When Sr₂Cu₂Al (space group R3̄m, No. 166) is calculated with OFR2, the electronic DOS in a window of about ±0.2 eV centered on the Fermi energy is 0.693 states/eV per atom. When Ta2CoZn (space group P4/mmm) is calculated with r2SCAN+rVV10, the electronic DOS in a window of about ±0.2 eV centered on the Fermi energy is 0.729 states/eV per atom and the ⟨vF⟩ is 3.492 10⁵ m/s. We ran DFT-PBEsol on BaSnBi2 (space group Cmcm) (+2% biaxial strain in the (100) plane) and found that its electronic DOS in a window of about ±0.2 eV centered on the Fermi energy is 0.463 states/eV per atom, its ΔE vs. the undeformed cell is 3.523 meV per atom and its mean in-plane stress σ∥ (positive = tensile) is 0.884 GPa. When MoPt₅ (space group P4/mmm, No. 123) (on the lattice of CrPt5) is calculated with optB86b-vdW, the electronic DOS in a window of about ±0.2 eV centered on the Fermi energy is 1.142 states/eV per atom. We ran HISS on Ni₈Cd (space group I4/mmm, No. 139) (remark: doubtful: the cell isn't fully relaxed) and found that its electronic DOS in a window of about ±0.2 eV centered on the Fermi energy is 0.240 states/eV per atom, its near-EF spin polarization is -10.13 % and its largest atomic spin magnetic moment is 1.012 μB. When W₂TiS₂Se₄ (space group P3m1, No. 156) (-3.6% uniaxial strain along [11-20]) is calculated with mTASK, the electronic DOS in a window of about ±0.2 eV centered on the Fermi energy is 0.166 states/eV per atom. When KRuBi₂O₆ (space group R3, No. 146) (-3.6% biaxial strain in the (0001) plane) is calculated with DFT-PBEsol, the electronic DOS in a window of about ±0.2 eV centered on the Fermi energy is 0.475 states/eV per atom, the near-EF spin polarization is -41.87 %, the largest atomic spin magnetic moment is 0.792 μB and the mean in-plane stress σ∥ (positive = tensile) is -6.600 GPa. We ran DFT-HSE06 on MnFe2Pt (space group I-4m2) (on the lattice of MoFe2Pt) and found that its electronic DOS in a window of about ±0.2 eV centered on the Fermi energy is 0.423 states/eV per atom, its near-EF spin polarization is -51.96 % and its largest atomic spin magnetic moment is 3.994 μB. When MnGa₂Al₆ (space group P6̄2m, No. 189) (+2% uniaxial strain along [0001], other dimensions held) is calculated with DFT-r2SCAN (remark: doubtful), the electronic DOS in a window of about ±0.2 eV centered on the Fermi energy is 0.333 states/eV per atom. When beta-brass (CuZn) (space group Pm-3m) (+0.75% biaxial strain in the (111) plane) is calculated with DFT-PBEsol, the electronic DOS in a window of about ±0.2 eV centered on the Fermi energy is 0.245 states/eV per atom, the ⟨vF⟩ is 12.93 10⁵ m/s, the ΔE vs. the undeformed cell is 0.926 meV per atom and the mean in-plane stress σ∥ (positive = tensile) is 1.942 GPa. When Ti₄TaC₅ (space group I4/m, No. 87) is calculated with DFT-HSE06, the electronic DOS in a window of about ±0.2 eV centered on the Fermi energy is 0.153 states/eV per atom, the Voigt–Reuss–Hill shear modulus is 223.6 GPa, the E_Hill is 534.8 GPa, the elastic stiffness coefficient c11 is 594.1 GPa, the elastic stiffness coefficient c12 is 141.7 GPa and the elastic stiffness coefficient c13 is 141.5 GPa. When Au3Cu4In2 (space group C2/m) (on the lattice of Au3Ag4In2) is calculated with AM05, the electronic DOS in a window of about ±0.2 eV centered on the Fermi energy is 0.333 states/eV per atom. When Nb₂Se₃ (space group P2₁/m, No. 11) (+3.6% biaxial strain in the (100) plane) is calculated with GFN1-xTB (tight binding), the electronic DOS in a window of about ±0.2 eV centered on the Fermi energy is 1.208 states/eV per atom and the mean in-plane stress σ∥ (positive = tensile) is 3.715 GPa. When CoNi2Pd (space group P4/mmm) (+2% biaxial strain in the (001) plane) is calculated with WC, the electronic DOS in a window of about ±0.2 eV centered on the Fermi energy is 1.139 states/eV per atom, the ⟨vF⟩ is 2.984 10⁵ m/s, the near-EF spin polarization is -68.32 % and the largest atomic spin magnetic moment is 1.882 μB. When Hf₃SnC₄ (space group Pm, No. 6) is calculated with DFT-HSE06, the electronic DOS in a window of about ±0.2 eV centered on the Fermi energy is 0.192 states/eV per atom. We ran DFT-PBEsol on RuPt₂Ni₂Ga₅ (space group P4mm, No. 99) (on the lattice of RuPt2Ni2Al5) and found that its electronic DOS in a window of about ±0.2 eV centered on the Fermi energy is 0.397 states/eV per atom. When B2 TiRu (space group Pm3̄m, No. 221) (+4.5% shear strain between [110] and [001]) is calculated with DFT-r2SCAN, the electronic DOS in a window of about ±0.2 eV centered on the Fermi energy is 0.224 states/eV per atom, the ⟨vF⟩ is 7.438 10⁵ m/s, the ΔE vs. the undeformed cell is 8.396 meV per atom and the stress in shear is 4.116 GPa. When CaAg₂Si₂ (space group I4/mmm, No. 139) (+2.4% biaxial strain in the (100) plane) is calculated with rVV10, the electronic DOS in a window of about ±0.2 eV centered on the Fermi energy is 0.299 states/eV per atom. When In₂S (space group P6₃/mmc, No. 194) is calculated with DFT-PBEsol (remark: doubtful), the electronic DOS in a window of about ±0.2 eV centered on the Fermi energy is 0.356 states/eV per atom. When VWFe (space group P4/nmm) is calculated with DFT-PBEsol, the electronic DOS in a window of about ±0.2 eV centered on the Fermi energy is 0.569 states/eV per atom, the near-EF spin polarization is 3.98 %, the largest atomic spin magnetic moment is 1.986 μB, the spin-orbit-induced magnetic anisotropy energy (positive for an easy axis) is -0.138 meV per atom, the volumetric magnetocrystalline anisotropy Kmc (positive for easy axis, negative for easy plane) is -1.681 MJ/m³ and the M_orb for the most magnetic atomic species is 0.051 μB. We ran DFT-r2SCAN on CoNi₃ (space group P6̄m2, No. 187) and found that its electronic DOS in a window of about ±0.2 eV centered on the Fermi energy is 1.147 states/eV per atom, its ⟨vF⟩ is 3.069 10⁵ m/s, its near-EF spin polarization is -75.95 % and its largest atomic spin magnetic moment is 1.994 μB. In the lab, CoNi3 (alloy, Fm-3m) shows an ordered moment of 1.9 μB (for Co, neutron diffuse scattering). We ran LAK on HfNb₂MoC₄ (space group C2/m, No. 12) and found that its electronic DOS in a window of about ±0.2 eV centered on the Fermi energy is 0.406 states/eV per atom. When MoPd (space group Pmma) is calculated with DFT-r2SCAN, the electronic DOS in a window of about ±0.2 eV centered on the Fermi energy is 0.758 states/eV per atom and the ⟨vF⟩ is 3.862 10⁵ m/s. We ran OFR2 on NbS₂ (space group R3̄m, No. 166) (+4.5% uniaxial strain along [1-100]) and found that its electronic DOS in a window of about ±0.2 eV centered on the Fermi energy is 0.653 states/eV per atom and its ⟨vF⟩ is 4.094 10⁵ m/s.